Simulation summary

| Compound | Symmetry | Theory | Computed bandgap energy [eV] | lab value |
|---|---|---|---|---|
| fluorite-type LuH2 | - | rev-vdW-DF2 | 0.00 | band gap = 0 eV (cubic fluorite, metallic, no gap) |
| Cu2ScGaO4 | #164 | HSE | 2.53 | - |